First-principles data

| Formula | Space group | Case | Theory | Result | observed |
|---|---|---|---|---|---|
| Ce2 Cr1 N6 Re1 | I4mm | - | r2SCAN meta-GGA | E_form -0.89 eV atom⁻¹ | - |
| Cs1 I3 Ni1 | Pm-3m | transition: Néel | r2SCAN+U fit to orders | Curie-Weiss temperature from energy mapping -783 K; magnon bandwidth from energy mapping 135 meV; magnon speed from a fit to the energies of magnetic configurations 65.1 km s⁻¹ | Cs1 I3 Ni1 (P63/mmc): Curie-Weiss temperature = -250 K (Curie-Weiss fit above 190 K, magnetic susceptibility) |
| As1 Pt1 Rb1 | P21/c | - | r2SCAN meta-GGA | calculated density 7.01 g cm⁻³; decomposition energy ΔE_d (compound minus competing phases) -76 meV per atom; cohesive energy per atom 3.73 eV atom⁻¹; density of states at the Fermi energy 0.21 per eV per atom | - |
| Zr2SnGeTe2 | I4/mmm | - | r2SCAN meta-GGA | shear elastic modulus 58 GPa; modulus of elasticity 143 GPa | - |
| Ba2 Cr1 O6 Ru1 | R-3m | - | r2SCAN meta-GGA | site magnetic moment (max.) 2.06 Bohr magnetons; magnetisation μ_0M 0.00 T; lowest energy among non-FM spin configurations, referenced to FM -286 meV per magnetic atom | - |
| Ag3 F13 | P1 | - | DFT (PBE) | magnetic moment 0.00 μB per atom | - |
| Ge1 O6 Pt1 Sr2 | I4/m | - | r2SCAN meta-GGA | calculated density 7.61 g cm⁻³; decomposition energy ΔE_d (compound minus competing phases) 95 meV per atom; cohesive energy per atom 5.05 eV atom⁻¹ | - |
| Be1 C2 Sc2 | I4/mmm | - | r2SCAN+rVV10 | calculated density 3.24 g cm⁻³; cohesive energy per atom 6.06 eV atom⁻¹; density of states at the Fermi energy 0.316 per eV per atom | - |
| Gd2 S4 Y1 | P4/mmm | - | r2SCAN meta-GGA | magnetic moment 0.00 μB per atom | - |
| Cl1 N3 S4 | Fmm2 | - | rev-vdW-DF2 | magnetic moment 0.00 μB per atom | - |
| ScF3 | I-4 | - | r2SCAN meta-GGA | atomic volume 10.2 A^3/atom | ScF3 (Pm-3m): volume = 16.15 Å³/atom (300 K, diffraction) |
| Hf2 N5 Th1 Y1 | Cm | - | DFT (PBEsol) | E_form -1.69 eV atom⁻¹ | - |
| Eu2 Na2 O5 Zn1 | P3m1 | - | the free ion's multiplets | theoretical free-ion effective moment per f ion at 300 K 3.1 Bohr magnetons | - |
| Re1 Ta1 | Pm-3m | - | r2SCAN meta-GGA | magnetic moment 0.00 μB per atom | - |
| Cl4 Tc1 | Cmmm | - | r2SCAN+rVV10 | atomic volume 23.7 A^3/atom | Cl4 Tc1 (Pbca): volume = 24.14 Å³/atom (100 K, diffraction) |
| Li2SrCaN2 | P-4m2 | - | r2SCAN meta-GGA | E_form -0.69 eV atom⁻¹ | - |